First-principles data

tetragonal CdI2 [P42/nmc, #137], using the HgI2 cell parameters by r2SCAN+D4 => computed band gap 2.59 eV [measured: unstrained CdI2 (phase not stated): band gap 3.5 eV]
Cr3Si-type Nb3Al by CHGNet 0.3.0 (machine-learned potential) => atomic volume 17.7 Å3/atom
tetragonal InAlP2 [P-4m2, #115], under uniaxial strain of +1% in the [110] direction by LDA => computed Eg (direct) 1.351 eV [measured: In0.5Al0.5P (zincblende random alloy, F-43m): smallest direct gap 2.6 eV (film, low-temperature optical absorption)]
WMoSe4, isolated sheet, -1% equibiaxial in-plane strain by GFN1-xTB (tight binding) (remark: doubtful) => effective mass of electrons 0.66 m_0